Calculated properties

We ran PBEsol on In7PAs4Sb2 (space group R3m, #160) and found that its lowest Γ-point phonon frequency excluding acoustic modes (imaginary reported as negative) is 22.31 1/cm.

When ZrMo2Se8 (space group P-3m1) is calculated with r2SCAN, the conduction-band effective mass is 0.72 m_0.

When Ag4CuCl5 (space group R3m, #160) (+2.4% equibiaxial strain in (0001), other strain components zero) is calculated with PBEsol (remark: doubtful: the gap is so narrow that the bands may be inverted), the orientationally averaged effective hole mass (harmonic average) is 1.125 m_0.

We ran r2SCAN on FeRh2Pt3 (space group P3m1, #156) and found that its net magnetization is 0.83 μB/atom.

When ordered Sn0.25Ge0.75S0.25Se0.75 (space group I4mm, #107) is calculated with TM, the absorption edge at α = 10 μm⁻¹ is 0.833 eV, the power reflection coefficient at 589 nm is 62.16 %, the refractive index at 589 nm is 4.965, the k at 589 nm is 4.111, the refractive index at 193 nm is 1.075 and the k at 193 nm is 2.127.

When ordered In1.5Al0.5O3 (space group Cmc21, #36) is calculated with HSE06, the theoretical minimum direct band gap is 2.392 eV.

We ran r2SCAN+D3(BJ) on ReW3S7Te (space group P3m1, #156) and found that its net magnetization is 0.05 μB/atom.

When C13H10N4S5 (space group C2, #5) (under 1 GPa) is calculated with rVV10, the theoretical energy gap is 0.40 eV.

When C14H4S12 (space group P21, #4) (ε_[100] = -1.6%, uniaxial) is calculated with rVV10, the strain energy is 0.332 meV/atom and the uniaxial tensile stress (negative in compression) is -0.440 GPa.

When AgCu2Sn4 (space group C2/m) is calculated with HSE06, the elastic Debye temperature θ_D is 196.8 K.

We ran SevenNet-l3i5 (machine-learned potential) on CuGe4Se5 (space group Immm, #71) (remark: without LO-TO splitting) and found that its highest Γ-point phonon frequency is 176 1/cm.

When In2PbCl2Br2 (space group C2/m, #12) ((001) in-plane biaxial strain of -2.4%) is calculated with HSE06, the theoretical minimum direct band gap is 2.452 eV.

We ran PET-MAD-S 1.6 (machine-learned potential) on HgPb3S2SeTe (space group I4mm, #107) and found that its lowest Γ-point phonon frequency excluding acoustic modes (imaginary reported as negative) is -60.74 1/cm.

When ordered Mg0.5Zn0.5S (space group P-4m2, #115) ((001) in-plane biaxial strain of -0.75%) is calculated with PBEsol, the cell length a is 3.853 Å, the c-axis lattice parameter is 5.585 Å, the density is 3.081 g/cm^3, the mean nearest-neighbour distance is 2.357 Å, the minimum first-shell coordination distance d_min of Zn is 2.334 Å and the first-shell Zn bond distance (max.) is 2.334 Å.

We ran MEAM (force field) on Mn2Fe4CoNi5 (space group Pmm2, #25) and found that its atomic volume is 11.5 Å³ per atom.

We ran PBEsol+SOC on PtMn (space group P4/mmm, #123) (ε_[100] = +1.5%, uniaxial) (remark: doubtful: the run may have ended in a false, metastable or unconverged electronic or spin state) and found that its electronic DOS in a window of about ±0.4 eV centered on the Fermi energy is 0.643 states/eV per atom and its largest local spin magnetic moment μ_spin is 3.459 Bohr magnetons. Measurements on unstrained PtMn (P4/mmm) find an ordered moment of 4.3 μB (for Mn, atomically ordered).

We ran PBEsol on TlAuCdS2 (space group P2/c) and found that its atomic volume is 24.7 Å³ per atom.

When karelianite (vanadium(III) oxide) (ε_[11-20] = +1%, uniaxial) is calculated with r2SCAN, the net magnetization is 0.80 μB/atom.

We ran optB86b-vdW on CrCoTe (space group Cmcm, #63) (under 4 GPa) and found that its atomic volume is 16.8 Å³ per atom.

When TaNiGe (space group P4/nmm) is calculated with SevenNet-0 (machine-learned potential), the bulk modulus is 185 GPa.

We ran PBEsol on ordered MgGeP1.5As0.5 (space group C2, #5) (remark: doubtful) and found that its conduction-band effective mass is 0.35 m_0.

We ran LDA on MnCu2B4 (space group Immm, #71) and found that its enthalpy of formation is 0.07 eV/atom.

We ran PBEsol on KLaTi2O6 (space group Amm2) and found that its theoretical energy gap is 1.83 eV.

We ran Vashishta (force field) on coesite (silica) (space group C2/c, #15) ((010) in-plane biaxial strain of -1.6%) and found that its strain energy is 2.029 meV/atom and its direction-averaged in-plane stress σ_ip (positive for tension) is -1.754 GPa.

When ordered In0.6Sc0.4N (space group C2/m, #12) (ε_[001] = +3%, uniaxial) is calculated with HSE06, the theoretical minimum direct band gap is 2.542 eV.

We ran LAK on PdPt3Ge8 (space group Pm-3m) and found that its refractive index at 193 nm is 2.158 and its k at 193 nm is 2.608.

When Mo2WAl (space group P4/mmm) is calculated with optPBE-vdW, the C13 is 181.7 GPa, the C33 is 306.7 GPa, the C44 is 81.79 GPa, the ν (Hill average) is 0.345, the polycrystalline P-wave velocity is 5.471 km/s and the aggregate shear-wave velocity V_S is 2.660 km/s.

When Ga2B4AsSb5 (space group Pmm2, #25) is calculated with HSE06, the theoretical energy gap is 0.45 eV.

When ZrPt2Ni (space group I4/mmm, #139) is calculated with PBEsol, the electronic DOS in a window of about ±0.4 eV centered on the Fermi energy is 0.694 states/eV per atom.

When beta-V2O5 (space group P21/m) (+2% biaxial strain in the (001) plane) is calculated with MS-PBEl, the theoretical energy gap is 1.64 eV. In the lab, unstrained V2O5 (layered bulk V2O5, Pmmn) shows an optical gap of 2.35 eV (optical measurement from earlier literature).

When AgCrP2S6 (silver chromium thiophosphate) (space group P2/c, #13) (ε_[001] = +1.2%, uniaxial) is calculated with rev-vdW-DF2 (remark: not the ground state), the largest local spin magnetic moment μ_spin is 2.815 Bohr magnetons, the strain energy is 0.756 meV/atom and the uniaxial tensile stress (negative in compression) is 1.085 GPa.

When Sr2IrO4 (distrontium iridium tetroxide) (space group P4/mmm, #123) ((100) in-plane biaxial strain of -2%) is calculated with MACE-MPA-0 (machine-learned potential), the atomic volume is 16.3 Å³ per atom. In experiments on unstrained Sr2IrO4 (I41/acd), the volume is 13.89 Å³/atom (diffraction).